Computed values

Within PBE+D3(BJ), rhombohedral Bi2MnTe4 (R-3m) is found to have a volume per atom of 30.5 Å3/atom. When Bi2MnTe4 (R-3m) is measured, the volume is 31.69 Å³/atom (diffraction). Within r2SCAN, a sheet of orthorhombic GeSe (1L) is found to have an E_vac − E_VBM of 4.61 eV. As measured, GeSe (orthorhombic layered, Pnma) has an ionisation energy of 5.48 eV (XPS). Within PBEsol, the (0 1 0) surface plane of orthorhombic WVSi4 (Cmmm) (7.8 Å thick) is found to have a surface formation energy of 2.56 J/m^2. Within PET-MAD-S 1.6 (machine-learned potential), tetragonal Nb4TaN5 (I4/m) is found to have a volume per atom of 10.9 Å3/atom.